Calculated properties

- SrMnO₄ in P2₁/c: r²SCAN+U (remark: the magnetic order is undecided) total magnetic moment per atom 0.17 μB per atom
- Li2HgSnSe4 in I-42m: r²SCAN+rVV10 density ρ 5.23 g/cm3, ΔE vs. competing phases -12 meV atom⁻¹, cohesive energy 3.07 eV/atom; vs observed: Li2HgSnSe4 (Pmn21): density 5.219 g/cm³ (single crystal, calculated from X-ray cell)
- K₃YF₆ in Fm3̄m: r²SCAN+rVV10 formation energy -3.52 eV/atom
- ZnFeInO4 in R3m: r²SCAN+U density ρ 6.00 g/cm3, ΔE vs. competing phases 10 meV atom⁻¹
- FeSnF₆ in R3̄: DFT-r2SCAN mean atomic volume 13.7 Å^3/atom; vs observed: volume 14.09 Å³/atom (diffraction)
- SnS in I41md: DFT-PBE density ρ 4.86 g/cm3, ΔE vs. competing phases 193 meV atom⁻¹, cohesive energy 3.38 eV/atom, density of states at the Fermi energy 0.12 per eV per atom; vs observed: SnS (Pnma): cohesive energy 682 kJ/mol (heats of formation); SnS (orthorhombic, Pnma): density 5.08 g/cm³
- ordered Mg₀.₅Cd₀.₅S in P2₁3: DFT-r2SCAN formation energy -1.12 eV/atom
- TlZnF3 in Pm-3m: DFT-HSE06 mean atomic volume 14.4 Å^3/atom